DFT results

formula, space group, experimental value, functional, remark, result
CaLa2MnO6, No. 148, -, r²SCAN+U, -, calculated minimum direct energy gap 3.18 eV
Ba2ThO4, No. 55, -, hybrid DFT (HSE06), -, calculated minimum direct energy gap 4.68 eV; bandgap calculated with spin–orbit coupling (SOC) 4.30 eV; calculated SOC-corrected minimum direct gap 4.50 eV
KOsONBr5, No. 2, -, r²SCAN+rVV10, -, calculated minimum direct energy gap 0.81 eV; bandgap calculated with spin–orbit coupling (SOC) 0.64 eV
BaNiCrS3, No. 63, -, hybrid DFT (HSE06), -, calculated minimum direct energy gap 0.64 eV
CaAg2AlF8, No. 10, -, hybrid DFT (HSE06), -, calculated minimum direct energy gap 1.01 eV
RbNaSr2Br6, No. 146, -, r²SCAN+rVV10, -, calculated minimum direct energy gap 5.05 eV
K4SiS4, No. 137, -, hybrid DFT (HSE06), -, calculated minimum direct energy gap 4.05 eV; bandgap calculated with spin–orbit coupling (SOC) 4.05 eV
kononovite (NaMg(SO4)F), -, -, hybrid DFT (HSE06), -, calculated minimum direct energy gap 7.88 eV; bandgap calculated with spin–orbit coupling (SOC) 7.88 eV
CdV2O(PO4)2, No. 62, -, hybrid DFT (HSE06), -, calculated minimum direct energy gap 2.61 eV
PbGa2S4, No. 70, "smallest direct gap = 2.91 eV (300 K, optical absorption), band gap = 2.38 eV (orthorhombic)", hybrid DFT (HSE06), -, calculated minimum direct energy gap 3.32 eV; bandgap calculated with spin–orbit coupling (SOC) 2.76 eV; calculated SOC-corrected minimum direct gap 2.76 eV
KPb2NpCl8, No. 10, -, r²SCAN+rVV10, -, calculated minimum direct energy gap 1.84 eV; bandgap calculated with spin–orbit coupling (SOC) 1.09 eV
Nd4Zr3O12, P-1, -, hybrid DFT (HSE06), 4f levels left out, calculated minimum direct energy gap 5.74 eV